Computed values

We ran r2SCAN+rVV10 on Sn3Hg3Se2Te4 (space group Cm) and found that its mean density of states in a window of roughly ±0.4 eV centred on EF is 0.367 states/eV per atom.

We ran rSCAN on AlGa₆AsSb₆ (space group R3m) and found that its mean density of states in a window of roughly ±0.4 eV centred on EF is 0.047 states/eV per atom.

When CrRuTlO₆ (space group P312) is calculated with PBEsol, the mean density of states in a window of roughly ±0.4 eV centred on EF is 0.666 states/eV per atom, the spin polarization near the Fermi level is 14.87 % and the largest single-site spin moment (m_max) is 1.610 μ_B.

We ran r2SCAN on Cu₁₁Co (space group C2/m) (under biaxial strain of +4.5% in the (010) plane) and found that its mean density of states in a window of roughly ±0.4 eV centred on EF is 0.340 states/eV per atom, its spin polarization near the Fermi level is -13.62 %, its largest single-site spin moment (m_max) is 1.932 μ_B, its strain energy per atom is 38.08 meV/atom and its average in-plane normal stress (+ tensile, − compressive) is 10.93 GPa.

When Cu3AlGa2Te6 (space group Cm) (Cm order with 33% unlike pairs) is calculated with PBEsol, the mean density of states in a window of roughly ±0.4 eV centred on EF is 0.285 states/eV per atom and the ΔE vs. P31m order is 7.816 meV/atom.

When Sn₃Pt₂IrRu₃Ti₃ (space group Imm2) (+2.25% strain along the [100] axis, no transverse cell relaxation) is calculated with r2SCAN (remark: doubtful: the average over energy may be far from the value at the Fermi level itself, and can even change the other way), the mean density of states in a window of roughly ±0.4 eV centred on EF is 0.341 states/eV per atom.

When WCuS₄ (space group P2/c) (under 4 GPa pressure) is calculated with r2SCAN, the mean density of states in a window of roughly ±0.4 eV centred on EF is 0.462 states/eV per atom.

We ran LDA on Zn₄FeSc₂Ge₂ (space group I4/mmm) (NM calculation) and found that its mean density of states in a window of roughly ±0.4 eV centred on EF is 0.724 states/eV per atom.

When Mo₂W₂P₅As₃ (space group Cm) (under 3 GPa pressure) is calculated with optB88-vdW, the mean density of states in a window of roughly ±0.4 eV centred on EF is 0.217 states/eV per atom.

When UAu2Si2 (space group I4/mmm) is calculated with PBEsol, the mean density of states in a window of roughly ±0.4 eV centred on EF is 1.444 states/eV per atom and the largest single-site spin moment (m_max) is 2.272 μ_B. When it is measured, the ordered moment is 0.9 μB (for U, give or take 0.1, in an up-up-down pattern of equal moments, at 2 K, by neutron diffraction and magnetisation, on a single crystal).

We ran optPBE-vdW on Ga₈Si₃GeO₄ (space group C2) and found that its mean density of states in a window of roughly ±0.4 eV centred on EF is 0.115 states/eV per atom.

We ran HSE06 on Ir4Rh4Zn4Al3Ga (space group P-42m) (remark: doubtful) and found that its mean density of states in a window of roughly ±0.4 eV centred on EF is 0.220 states/eV per atom.